Computed values

[HSE] AcCoTcO6 in P312: calculated least direct gap = 1.92 eV
[HSE] K2FeSnCl6 in P-1: calculated least direct gap = 3.58 eV, calculated band gap with spin-orbit coupling = 3.46 eV
[r2SCAN+rVV10] Rb5UTe5 (rubidium uranium telluride) in C2/m: calculated least direct gap = 0.68 eV, calculated band gap with spin-orbit coupling = 0.58 eV
[HSE] RbAuH2 (rubidium gold hydride) in I4/mcm: calculated least direct gap = 3.34 eV, calculated band gap with spin-orbit coupling = 2.07 eV, calculated least direct gap with spin-orbit coupling = 3.12 eV
[HSE] Rb2AuBr7 (rubidium gold bromide) in I4/mmm: calculated least direct gap = 1.96 eV, calculated band gap with spin-orbit coupling = 1.81 eV, calculated least direct gap with spin-orbit coupling = 1.96 eV
[HSE] CN in Pnnm: calculated least direct gap = 6.07 eV, calculated band gap with spin-orbit coupling = 5.22 eV
[HSE] Hf3SiO8 in I-42m: calculated least direct gap = 6.57 eV, calculated band gap with spin-orbit coupling = 6.31 eV, calculated least direct gap with spin-orbit coupling = 6.53 eV
[HSE] Ga2Cu2TeS3 in C2: calculated least direct gap = 1.77 eV, calculated band gap with spin-orbit coupling = 1.73 eV, calculated least direct gap with spin-orbit coupling = 1.73 eV
[r2SCAN+rVV10] LaCsGeS4 in P2_1/m: calculated least direct gap = 2.86 eV; vs experimental value: LaCsGeS4 (P212121): band gap = 3.6 eV
[r²SCAN] AcRa2SbO6 in R-3: calculated least direct gap = 4.32 eV, calculated band gap with spin-orbit coupling = 4.09 eV
[HSE] Sr2AcBiO6 in P21/c: calculated least direct gap = 3.83 eV, calculated band gap with spin-orbit coupling = 3.28 eV, calculated least direct gap with spin-orbit coupling = 3.81 eV
[HSE] NaCo2Mo2O10H3 in C2/m: calculated least direct gap = 4.02 eV
[r2SCAN+rVV10] Rb2Na3TlI6 (rubidium sodium thallium iodide) in C2/m: calculated least direct gap = 3.81 eV, calculated band gap with spin-orbit coupling = 3.30 eV
[r2SCAN+U] Tl3CdNi2F9 (thallium cadmium nickel fluoride) in P-3m1: calculated least direct gap = 3.99 eV, calculated band gap with spin-orbit coupling = 3.77 eV
[HSE] Ag3C2O6 in P-1: calculated least direct gap = 1.07 eV
[HSE] GaRb2Te3O12 in R-3m: calculated least direct gap = 0.30 eV
[r2SCAN+U] Sc3Np(BO3)4 in R3: calculated least direct gap = 2.85 eV, calculated band gap with spin-orbit coupling = 2.60 eV
[HSE] Gd6CrSi2S14 in P1: calculated least direct gap = 1.69 eV
[r2SCAN+rVV10] C10H15N3O2 in P2/c: calculated least direct gap = 1.61 eV
[HSE] Rb3KRh2O6 (rubidium potassium rhodium oxide) in C2/m: calculated least direct gap = 2.14 eV
[HSE] CsK3As2O5 in Cm: calculated least direct gap = 4.38 eV, calculated band gap with spin-orbit coupling = 4.33 eV
[HSE] Cu8Fe2O5(PO4)4 in C2: calculated least direct gap = 2.38 eV
[HSE] RbSbS2 in P-1: calculated least direct gap = 2.72 eV, calculated band gap with spin-orbit coupling = 2.67 eV, calculated least direct gap with spin-orbit coupling = 2.69 eV
[r2SCAN+rVV10] RbAu2P (rubidium gold phosphide) in Cmcm: calculated least direct gap = 1.19 eV, calculated band gap with spin-orbit coupling = 1.09 eV
[HSE] KLiNp2Cl8 in P-1: calculated least direct gap = 3.34 eV
[r²SCAN] ScNpO4(OH)2 in P-1: calculated least direct gap = 1.22 eV, calculated band gap with spin-orbit coupling = 1.11 eV
[HSE] Na2SrV4O12 (sodium strontium vanadium oxide) in P4/nbm: calculated least direct gap = 4.58 eV, calculated band gap with spin-orbit coupling = 4.58 eV
[HSE] OsOCl4 in P2_1/c: calculated least direct gap = 2.39 eV, calculated band gap with spin-orbit coupling = 2.29 eV, calculated least direct gap with spin-orbit coupling = 2.31 eV
[r2SCAN+rVV10] RbNaPb2I6 (rubidium sodium lead iodide) in R3: calculated least direct gap = 2.50 eV, calculated band gap with spin-orbit coupling = 1.40 eV
[r²SCAN] SrHfO3 (strontium hafnium oxide) in P4mm: calculated least direct gap = 4.59 eV, calculated band gap with spin-orbit coupling = 4.29 eV; vs experimental value: SrHfO3 (Pnma): band gap = 6.1 eV (film, spectroscopic ellipsometry); SrHfO3 (cubic perovskite, Pm-3m): band gap = 6.1 eV
[r2SCAN+rVV10] TlCaBiI6 (thallium calcium bismuth iodide) in P312: calculated least direct gap = 2.76 eV, calculated band gap with spin-orbit coupling = 1.56 eV
[HSE] Rb3CdH5 (rubidium cadmium hydride) in I4/mcm: calculated least direct gap = 4.24 eV, calculated band gap with spin-orbit coupling = 4.16 eV